LiCaRhCl6 [P-31c] by r2SCAN meta-GGA → average volume per atom 22.4 Å3/atom
Sr2VReO6 [I4/mmm, No. 139] by r2SCAN meta-GGA → average volume per atom 12.0 Å3/atom
La4P3 [R-3m] by r²SCAN+rVV10 → average volume per atom 30.8 Å3/atom
Pt3Ge [P4/mbm, No. 127] by r2SCAN meta-GGA → average volume per atom 15.3 Å3/atom
CoO2 [Pbcn, No. 60] by r²SCAN+rVV10 → average volume per atom 8.3 Å3/atom; vs experiment: CoO2 (Cm): volume 10.12 Å³/atom (diffraction)
ThCo2As2 [P4/nmm, No. 129], non-spin-polarized by r2SCAN meta-GGA → average volume per atom 16.1 Å3/atom
Cr2Be3Ga [R-3m], no spin by r2SCAN meta-GGA → average volume per atom 9.8 Å3/atom
LiInTe2 [I4/mcm, No. 140] by r2SCAN meta-GGA → average volume per atom 30.1 Å3/atom
KCuSn3 [I4mm] by GGA-PBE → average volume per atom 27.2 Å3/atom
K2TlReO6 [Fm-3m, No. 225] by r2SCAN meta-GGA → average volume per atom 13.8 Å3/atom
KPdCrF6 [R3, No. 146] by r²SCAN+U → average volume per atom 14.9 Å3/atom
RbKFe2O4 [C222_1, No. 20] by r2SCAN meta-GGA → average volume per atom 16.6 Å3/atom
KFeMoO5 [Ima2, No. 46] by r²SCAN+U → average volume per atom 16.4 Å3/atom
K2OsO2Cl4 [I4/mmm, No. 139] by r²SCAN+rVV10 → average volume per atom 22.5 Å3/atom; vs experiment: volume 23.76 Å³/atom (diffraction)
Ca2PbCl6 [Immm, No. 71] by r²SCAN+rVV10 → average volume per atom 25.8 Å3/atom
Tl2Hf3Se4Br6 [P-3, No. 147] by r²SCAN+rVV10 → average volume per atom 29.2 Å3/atom